DFT results

tetragonal scheelite bismuth vanadate
functional: r2SCAN
lattice parameter a: 5.130 Å
c: 11.62 Å
volumetric mass density: 7.036 g/cm^3
mean nearest-neighbour distance: 1.846 Å
experiment: a = 5.147, c = 11.722 Å (tetragonal scheelite type); BiVO4 (pucherite, Pbcn): density = 6.63 g/cm³ (calculated from unit cell, X-ray)

4Hb-tantalum diselenide (#194)
functional: r²SCAN+D3(BJ)
lattice parameter a: 3.469 Å
c: 25.22 Å
volumetric mass density: 8.563 g/cm^3
mean nearest-neighbour distance: 2.592 Å
shortest Se nearest-neighbour distance: 2.589 Å
longest center-to-vertex distance in the Se coordination polyhedron: 2.596 Å
experiment: a = 3.46, c = 25.188 Å (4Hb); TaSe2 (2H, P63/mmc): density = 8.669 g/cm³

C10H10Br2N2 (P-1), at 4 GPa
functional: rVV10
lattice parameter a: 6.534 Å
b-axis length: 6.575 Å
c: 6.643 Å
volumetric mass density: 2.281 g/cm^3
mean nearest-neighbour distance: 1.194 Å
shortest C nearest-neighbour distance: 1.082 Å
experiment: C10H10Br2N2 (P-1): a = 4.897, b = 7.654, c = 7.971 Å (single crystal, 293 K, single-crystal X-ray diffraction, on the paper's own axes)

Ge5Si8C (#160)
functional: r2SCAN
lattice parameter a: 3.812 Å
c: 65.53 Å
volumetric mass density: 3.623 g/cm^3
mean nearest-neighbour distance: 2.295 Å
shortest Si nearest-neighbour distance: 2.266 Å
longest center-to-vertex distance in the Si coordination polyhedron: 2.399 Å